Formula  Symmetry  System  Method  Result  lab value
PdSn2  Fm-3m  +1.5% uniaxial strain along [001]  HSE06  calculated electronic band gap 0.00 eV  unstrained PdSn2 (I41/acd): band gap = 0 eV (a metal, no gap)
TiNiP  P-6m2  -  PBEsol  directionally averaged resistivity–mean free path product 9.957 10⁻¹⁶ Ω m²; resistivity–mean free path product in the basal plane 12.14 10⁻¹⁶ Ω m²; ρλ product along [001] 7.323 10⁻¹⁶ Ω m²; Hill-averaged Poisson ratio 0.291; longitudinal wave velocity of the polycrystalline aggregate 7.154 km/s; polycrystalline transverse sound velocity 3.884 km/s  -